DFT results

NbTaC$_{2}$ (P2/m)
functional: r²SCAN
unit-cell parameter a: 5.491 Å
lattice parameter b: 3.161 Å
unit-cell edge length c: 7.744 Å

Sn$_{3}$Ru$_{4}$Sc (I4/mmm), (100) surface, d$_{slab}$ = 9.0 Å
functional: GGA-PBEsol
calculated VBM–CBM gap: 0.00 eV

InCu$_{3}$Ba (I4mm)
functional: r²SCAN
D$_{calc}$: 6.862 g/cm^3
mean nearest-neighbour distance: 2.701 Å
unit-cell parameter a: 4.705 Å
unit-cell edge length c: 9.681 Å
average distance from Cu to its 4 nearest neighbors: 2.558 Å

NiCo$_{3}$ (P6$_{3}$/mmc), neutral Ni vacancy (VNi), supercell size: 24 atoms
functional: HSE
remark: doubtful: the cells may be in different spin or electronic states, so their differences needn't come from the stated change
DOS near E$_{F}$ (about ±0.4 eV): 0.307 states/eV per atom
spin polarization around the Fermi energy: -36.97 %
total spin moment m$_{s}$ of the cell: 38.49 Bohr magnetons
max. atomic spin moment m$_{s}$: 2.125 Bohr magnetons

GaIn$_{2}$NSb$_{2}$ (P3m1), (11-20) surface, d$_{slab}$ = 10.3 Å
functional: r²SCAN
electron affinity (EA): 4.42 eV

stannite-type ZnCu$_{2}$GeS$_{4}$
functional: HSEsol
calculated largest gap near E$_{F}$: 1.655 eV
calculated energy gap between occupied and unoccupied states: 1.655 eV
experimental value: band gap 2.25 eV (stannite, 300 K, direct)

C15 Cr$_{2}$Nb (Fd-3m), Ge-on-Cr substitution (GeCr), 1 out of 16
functional: r2SCAN+rVV10
DOS near E$_{F}$ (about ±0.4 eV): 0.899 states/eV per atom

Ni$_{2}$ScSi (P6$_{3}$/mmc), neutral Ni on the Si site (NiSi), 32 atoms per supercell, pure elements as reference
functional: r²SCAN
defect formation enthalpy ΔH$_{f}$: 2.37 eV

Rh$_{3}$IrMg$_{4}$ (R-3m), (10-10) surface, d$_{slab}$ = 3.8 Å
functional: r²SCAN
DOS near E$_{F}$ (about ±0.2 eV): 0.844 states/eV per atom

ScMgSe$_{2}$ (R3m), P-on-Se substitution (PSe) (site 1 of 2), 1 out of 14
functional: r2SCAN+SOC
DOS near E$_{F}$ (about ±0.4 eV): 0.501 states/eV per atom

Sn$_{4}$TiSe$_{10}$ (P-3m1), neutral Sn vacancy (VSn) (site 1 of 2), 45 atoms per supercell, pure elements as reference
functional: rVV10
defect formation enthalpy ΔH$_{f}$: 3.83 eV

Mg$_{4}$CaGe$_{3}$ (P4/mmm)
functional: vdW-DF3-opt1
DOS near E$_{F}$ (about ±0.4 eV): 0.209 states/eV per atom

ZrTiGe (I4/mmm), (001) surface, 22.3 Å film
functional: optB88-vdW
remark: doubtful: it includes the strain energy of another functional's geometry
surface energy σ: 1.87 J m-2

LiPoO2Br (P21/m)
functional: r²SCAN
remark: doubtful
m$_{h}$* (harmonic average over directions): 2.466 m_e

HfSTe (P3m1), free-standing 2D crystal, 2-layer
functional: rVV10
cleavage energy: 0.41 J m-2

Al$_{2}$Ga$_{3}$In$_{3}$P$_{8}$ (Pm), neutral P vacancy (VP) (site 5 of 8), supercell size: 32 atoms
functional: DFT-LDA
remark: doubtful: the moment doesn't fit the electron count, so bands are partly filled on this k-mesh
total spin moment m$_{s}$ of the cell: 0.643 Bohr magnetons
max. atomic spin moment m$_{s}$: 0.164 Bohr magnetons

half-Heusler ZnLiAs
functional: HSE
calculated direct band gap: 1.513 eV
experimental value: band gap 1.51 eV (300 K, optical absorption edge)

Sn$_{3}$AsTe$_{2}$ (P-1), P-on-Te substitution (PTe), 1 out of 12
functional: GGA-PBEsol
DOS near E$_{F}$ (about ±0.4 eV): 0.468 states/eV per atom

GaIr$_{4}$Y$_{2}$Ge$_{3}$ (P-4m2), neutral Ga on the Y site (GaY), supercell size: 30 atoms
functional: r²SCAN
mean outward NN displacement Δr around the defect: 0.007 Å
maximum host-atom displacement: 0.342 Å

Cu$_{2}$Co (I4/mmm), (001) surface, d$_{slab}$ = 5.5 Å
functional: GGA-PBEsol
surface energy σ: 1.84 J m-2

AlAgS$_{2}$ (P3m1), Ta-on-Ag substitution (TaAg), 1 out of 9
functional: SOGGA
remark: doubtful: the moment doesn't fit the electron count, so bands are partly filled on this k-mesh
total spin moment m$_{s}$ of the cell: 3.481 Bohr magnetons
max. atomic spin moment m$_{s}$: 1.390 Bohr magnetons

Zn$_{3}$Rh$_{2}$La (P6/mmm), neutral Rh vacancy (VRh), supercell size: 36 atoms
functional: r²SCAN
DOS near E$_{F}$ (about ±0.4 eV): 0.501 states/eV per atom

Al$_{4}$In$_{2}$P$_{5}$Sb (P3m1), neutral Al vacancy (VAl) (site 4 of 4), supercell size: 36 atoms
functional: DFT-LDA
remark: doubtful: the moment doesn't fit the electron count, so bands are partly filled on this k-mesh
calculated largest gap near E$_{F}$: 0.440 eV
calculated energy gap between occupied and unoccupied states: 0.000 eV

Rh4Zn2SnSi (P4/mmm), neutral Rh vacancy, 32-atom cell, from the pure elements
functional: r2SCAN+SOC
defect formation enthalpy ΔH$_{f}$: 1.34 eV

VTe$_{2}$ (R3m)
functional: DFT-LDA
net magnetization: 0.19 μ_B/atom

Ti$_{4}$ZrSe$_{10}$ (P-3m1), neutral Se self-interstitial (Se$_{i}$), 45 atoms per supercell, pure elements as reference
functional: rVV10
defect formation enthalpy ΔH$_{f}$: 1.77 eV

InTi$_{2}$N (P6$_{3}$/mmc), (10-10) surface, d$_{slab}$ = 10.6 Å
functional: HSE
calculated VBM–CBM gap: 0.00 eV
experimental value: bulk InTi2N (Cr2AlC type, P63/mmc): band gap 0 eV (a metal, no gap)

GaZn$_{3}$Cu (Cmcm), (100) surface, d$_{slab}$ = 8.6 Å
functional: rev-vdW-DF2
vacuum work function: 4.71 eV

CoRh$_{2}$ (P-3m1)
functional: PET-OMat-S (machine-learned potential)
bulk modulus B: 222 GPa

Zr2TaNb3N6 (Pm), P substituting for N (next to 3 Nb and 3 Zr), 1 in 12
functional: r²SCAN
unit-cell parameter a: 3.071 Å
lattice parameter b: 5.637 Å
unit-cell edge length c: 8.157 Å
average distance from the impurity site to the 6 nearest atoms: 2.403 Å
ΔV/V (per-atom volumes): 4.440 %

Ir$_{5}$Ru$_{7}$ (P3m1), Ni-on-Ru substitution (NiRu) (site 3 of 7), doped with 14.3% nickel
functional: r²SCAN
DOS near E$_{F}$ (about ±0.4 eV): 0.941 states/eV per atom

SnPtRuSc (I-4m2), neutral Pt on the Sn site (PtSn), supercell size: 32 atoms
functional: MS1
DOS near E$_{F}$ (about ±0.4 eV): 0.356 states/eV per atom